Calculated properties

r²SCAN run on Be7Nb2MoN10 in Cm finished: volume = 9.2 Å³/atom
optB86b-vdW run on LuCl2F in Immm finished: net magnetic moment = 0.00 μB/atom
r2SCAN+rVV10 run on trigonal Te in P3121 finished: volume = 34.2 Å³/atom; vs observed: volume = 33.99 Å³/atom (diffraction)
PBEsol+DMFT at 600 K with a fixed double counting, paramagnetic run on Sc2MnGa6 in Fm-3m, double counting: fixed, kelvin: 600 finished: paramagnet's gap by DMFT = 0.0 eV, paramagnet's largest lasting local moment along one axis by DMFT = 2.2 μB, largest instantaneous local moment along one axis by DMFT = 2.71 μB
HSEsol run on K2SiAs2 in Ibam finished: volume = 28.9 Å³/atom
a fit to the RPA's screening (on r2SCAN's bands) run on CsLuO2 in P63/mmc finished: inverse range of the screening = 1.40 Å⁻¹
r2SCAN+U run on Cr2TeO5 in P21/m finished: largest atomic moment = 2.45 μB, magnetisation = 0.00 T, lead of parallel spins over the best other order = -25 meV per magnetic atom
PBEsol+DMFT at 600 K with no U on the anions run on hematite (Fe2O3), double counting: following, kelvin: 600 finished: magnetic ions' share of the states at the poorer edge of the gap by DMFT, taken as 0 if there is no gap or a wide band sets it = 42 %
r²SCAN run on TiVB3 in Cmcm finished: shear modulus = 256.3 GPa, Young's modulus = 585 GPa
HSE run on Li8Sb2O9 in P-1 finished: computed least direct gap = 4.51 eV
r2SCAN+rVV10 run on ReCl4 in C2 finished: largest atomic moment = 1.26 μB, magnetisation = 0.00 T, lead of parallel spins over the best other order = -58 meV per magnetic atom
LDA run on Y6CoBi2 in P-62m finished: computed band gap = 0.00 eV